With GGA-PBE, we obtain for Nb2TiVO8 (C2/m) (+1.5% shear strain between [010] and [001]) a density of states within about 0.4 eV of the Fermi level of 0.478 states/eV per atom, a spin polarisation near the Fermi level of 56.73 %, a largest spin moment on one atom of 1.793 μB, an energy relative to the unstrained cell of 0.750 meV/atom and a shear stress of 1.422 GPa.
Calculations on GaAl2B3N6 (Amm2) with PET-OMAD-S+D3(BJ) (machine-learned potential) (remark: without LO-TO splitting) yield a top optical phonon of 1282 cm-1.
With MACE-MPA-0 (machine-learned potential), we obtain for Zn3WN4 (P21) a transverse speed of sound in a polycrystal of 2.341 km/s and an elastic Debye temperature of 332.5 K.
With GGA-PBEsol, we obtain for dhcp aluminum (P63/mmc) a volume of 16 Å³/atom. Experimentally, Al (Fm-3m) has a volume of 16.60 Å³/atom (diffraction).